Calculated properties

- MoS4V (P-6m2), tellurium atom occupying a sulfur lattice site (next to 3 Mo), substitution level 1/16: LDA (remark: doubtful: it includes the strain energy of another functional's geometry) energy of substitution 1.67 eV
- SiSn (Amm2): PBEsol theoretical min. direct gap 0.270 eV
- AuCu3Sn4 (P-3m1), (10-10) facet, 7.4 Å thick: PBE+D3(BJ) (remark: doubtful: it includes the strain energy of another functional's geometry) surface energy σ 1.12 J m-2
- GaIn2N3 (P3m1), tin atom occupying an indium lattice site (site 1 of 2), substitution level 1/8: r2SCAN a-axis lattice constant 3.429 Å, lattice parameter c 8.440 Å, mean dopant–neighbour distance over the 4 closest atoms 2.091 Å, volume change per atom 0.643 %
- GeMoSi3Ti (C2), (100) facet, 8.3 Å thick: PBE (remark: doubtful: it includes the strain energy of another functional's geometry) surface energy σ 1.69 J m-2
- C2InMgMn6 (Fm-3m): LDA theoretical Eg 0.00 eV
- Cd2SSe (R-3m), (11-20) surface, 5.9 Å film: PBEsol surface energy σ 0.74 J m-2
- AlAs3Ga2 (P3m1), neutral vacant gallium site (site 1 of 2), 24-atom cell, μi = μi(pure element): PBE formation enthalpy 3.07 eV
- HfRu (Cmmm), Ag substituting for Ru, under -2% of biaxial strain in the (110) plane, 1 in 16: PBEsol D(E) averaged from about 0.4 eV below to about 0.4 eV above EF 0.357 states/eV per atom
- PbSe, (110) film, approx. thickness 15 Å, Ge instead of the outermost Pb: PBE work function 4.94 eV
- orthorhombic CoTe2 (Pnnm): PBEsol total magnetic moment per atom 0.08 μ_B/atom
- La3SeS2 (Immm): PBE atomic volume 26.4 Å³ per atom
- Cu (Fm-3m), (111) surface, 10.5 Å film: PBE work function 4.83 eV; vs expt.: work function 4.94 eV (fcc, single crystal, (111) face, photoemission)
- GeSi5 (Imm2), phosphorus atom occupying a silicon lattice site (next to 2 Ge and 2 Si), substitution level 1/25: PBE energy of substitution 0.27 eV
- IrPt2Cu3 (P3m1): PBE (remark: doubtful: the k-mesh, or the interpolation on it, may be too coarse) maximum spin magnetic moment on a single atom 0.404 Bohr magnetons
- CCl2N2Sr2 (C2/m), (010) facet, 6.3 Å thick: HSE06@PBE theoretical min. direct gap 4.088 eV
- HfZr, (11-20) film, approx. thickness 10 Å, Mg instead of the outermost Hf: PBE average nearest-neighbor distance ⟨dNN⟩ 3.083 Å, thickness t measured between outermost atomic centres 8.059 Å, nearest-neighbour separation between a substitutional atom and the host film 3.149 Å
- CHf4N (Cmmm), (100) facet, 11.4 Å thick: PBEsol D(E) averaged from about 0.2 eV below to about 0.2 eV above EF 0.668 states/eV per atom
- SZr (P4/nmm): PBE a-axis lattice constant 3.607 Å, lattice parameter c 5.542 Å, mass per unit volume 5.678 g/cm³, average nearest-neighbor distance ⟨dNN⟩ 2.622 Å, separation of the closest pair of atoms 2.622 Å; vs expt.: a = 3.55, c = 6.31 Å (tetragonal)
- C2Hf3N2Zr (Pmm2), neutral vacant nitrogen site (next to 6 Hf), 32-atom cell, μi = μi(pure element): PBEsol formation enthalpy 3.79 eV
- hexagonal CdTe, (11-20) facet, 7.0 Å thick: RPBE+D3 theoretical min. direct gap 1.837 eV; vs expt.: CdTe (P63mc): band gap 1.47 eV (film, UV-Vis absorption)
- Al5NbTi2 (Pmm2), neutral antisite niobium on the aluminum sublattice (site 2 of 5), 32-atom simulation cell, -3% equibiaxial strain parallel to (100), a {100} plane of the underlying tetragonal lattice: PBE average outward displacement of the defect's nearest neighbors -0.003 Å, greatest distance moved by any host atom 0.075 Å
- corundum-type In2O3, (0001) facet, 9.7 Å thick: LAK (remark: doubtful: it includes the strain energy of another functional's geometry) surface energy σ 1.47 J m-2
- SnSiC2 (R3m), In substituting for Si, 1 in 7: PET-MAD-S 1.6 (machine-learned potential) energy of substitution 2.04 eV